crystal  space group  case  functional  result  experiment
hcp cadmium metal  P6₃/mmc  uniaxial [11-20] strain of -1.5%  PBEsol  DOS within ~0.2 eV of EF 0.284 states/eV per atom; directionally averaged bare plasma frequency 8.075 eV; orientation-averaged ρλ product 11.43 10⁻¹⁶ Ω m²; σ (uniaxial, tension positive) -0.826 GPa  -
IrAgCu₃  Cm  -  LDA  DOS within ~0.2 eV of EF 0.527 states/eV per atom  -
BaMnGe  P4/nmm  -3% biaxial strain parallel to (100)  r²SCAN+rVV10  DOS within ~0.2 eV of EF 0.589 states/eV per atom; spin polarisation near the Fermi level -3.93 %; largest local magnetic moment (spin contribution) 4.069 μB; energy relative to the unstrained structure 9.962 meV atom⁻¹; average of the two in-plane principal stresses (tension taken as positive) -1.761 GPa  unstrained BaMnGe (P4/nmm): ordered moment 3.7 μB (powder, for Mn, neutron diffraction)
CdLaYAl  F-43m  -  HSE06  DOS within ~0.2 eV of EF 0.546 states/eV per atom; average vF 4.308 10⁵ m/s; GH 34.46 GPa; VRH-averaged elastic modulus E 85.93 GPa; single-crystal elastic constant C11 81.38 GPa; single-crystal elastic constant C12 44.14 GPa  -
W₅Mo  P-3m1  -  LDA  DOS within ~0.2 eV of EF 0.504 states/eV per atom  -
YCu₂As₂  P-3m1  -  optB88-vdW  DOS within ~0.2 eV of EF 0.448 states/eV per atom  -
Ca₂Pt₂Sn  Immm  -  BEEF-vdW  DOS within ~0.2 eV of EF 0.550 states/eV per atom  -
CaCo₂SiGa  I4mm  fixed CaCo₂SiSb cell  BEEF-vdW  DOS within ~0.2 eV of EF 0.598 states/eV per atom  -
Cd₅S₂Se₂Te  R3m  -  PBEsol  DOS within ~0.2 eV of EF 0.157 states/eV per atom  -
VIrPd  P6₃/mmc  -  r2SCAN  DOS within ~0.2 eV of EF 1.130 states/eV per atom  -
Zr₂Te  P-3m1  -  LDA  DOS within ~0.2 eV of EF 0.434 states/eV per atom; average vF 2.121 10⁵ m/s  -
CaAgMgSi2  I-4m2  -  HSE06  DOS within ~0.2 eV of EF 0.160 states/eV per atom; GH 46.55 GPa; VRH-averaged elastic modulus E 113.3 GPa; single-crystal elastic constant C11 120.3 GPa; single-crystal elastic constant C12 33.86 GPa; single-crystal elastic constant C13 36.99 GPa  -
LiAgAl₂  P4/mmm  fixed PdAgAl₂ cell  PBEsol  DOS within ~0.2 eV of EF 0.289 states/eV per atom; average vF 8.872 10⁵ m/s; directionally averaged bare plasma frequency 6.823 eV; in-plane Drude plasma frequency 6.520 eV; intraband plasma energy for polarisation parallel to the c axis 7.391 eV; orientation-averaged ρλ product 10.55 10⁻¹⁶ Ω m²  -
TiZnBi  I4/mmm  -  LDA  DOS within ~0.2 eV of EF 0.688 states/eV per atom  -
ZrPdNiGe  F-43m  -  LDA  DOS within ~0.2 eV of EF 0.505 states/eV per atom; average vF 4.103 10⁵ m/s  -
WCu5Al4  P4/mmm  -  HSE06  DOS within ~0.2 eV of EF 0.179 states/eV per atom  -
ZnPd₂Cu  Fm-3m  -1.6% biaxial strain parallel to (110)  r2SCAN  DOS within ~0.2 eV of EF 0.160 states/eV per atom; average vF 10.24 10⁵ m/s; energy relative to the unstrained structure 6.742 meV atom⁻¹; average of the two in-plane principal stresses (tension taken as positive) -5.199 GPa  -
CdNi  R-3m  -  PBEsol+SOC  DOS within ~0.2 eV of EF 0.896 states/eV per atom  -
Hf₂V₂CN₃  P4/mmm  -  PBEsol  DOS within ~0.2 eV of EF 0.636 states/eV per atom; spin polarisation near the Fermi level 25.18 %; GH 180.5 GPa; VRH-averaged elastic modulus E 444.3 GPa; single-crystal elastic constant C11 634.7 GPa; single-crystal elastic constant C12 134.5 GPa  -
Nb4AsP3  C2  +0.75% biaxial strain in the (001) plane  mBEEF  DOS within ~0.2 eV of EF 0.116 states/eV per atom  -
In₃P₂  R-3m  -  MS-B86bl  DOS within ~0.2 eV of EF 0.234 states/eV per atom  -
TiAg₂  I4/mmm  -  PBEsol  DOS within ~0.2 eV of EF 0.576 states/eV per atom; average vF 2.492 10⁵ m/s; spin polarisation near the Fermi level 17.80 %; largest local magnetic moment (spin contribution) 0.371 μB; energy difference ΔE with respect to the P4/nmm phase 56.48 meV atom⁻¹  -
Nb₅Cr  P4/mmm  -  r²SCAN+rVV10  DOS within ~0.2 eV of EF 1.253 states/eV per atom  -
Pd₃Zn₂Al  Cmmm  fixed Cu₃Zn₂Al cell  LDA  DOS within ~0.2 eV of EF 0.372 states/eV per atom  -
Fe₂PtPd  Cmmm  -  PBEsol+SOC  DOS within ~0.2 eV of EF 0.654 states/eV per atom; largest local magnetic moment (spin contribution) 2.847 μB; maximum magnitude of the site-projected orbital moment 0.067 μB  -
Ni2GaSb  P-6m2  -  BLYP  DOS within ~0.2 eV of EF 0.622 states/eV per atom; average vF 5.671 10⁵ m/s  -
TaRu₅Al₄  P4/mmm  -  HSE06  DOS within ~0.2 eV of EF 0.404 states/eV per atom  -
B₄N₂PAs  R3m  uniaxial [11-20] strain of +2.4%  PBEsol  DOS within ~0.2 eV of EF 0.036 states/eV per atom; energy relative to the unstrained structure 4.603 meV atom⁻¹; σ (uniaxial, tension positive) 6.816 GPa  -
V2WRh  P4/mmm  -  BLYP  DOS within ~0.2 eV of EF 1.202 states/eV per atom  -
Mo₄SnGeC₂  P-6m2  -  optPBE-vdW  DOS within ~0.2 eV of EF 0.620 states/eV per atom  -
Pd2PtCu  P4/mmm  -  r²SCAN+rVV10  DOS within ~0.2 eV of EF 1.414 states/eV per atom; average vF 2.771 10⁵ m/s  -
dicobalt silicide (Co₂Si)  P-62m  -  BEEF-vdW  DOS within ~0.2 eV of EF 0.786 states/eV per atom; spin polarisation near the Fermi level -48.41 %; largest local magnetic moment (spin contribution) 1.136 μB  -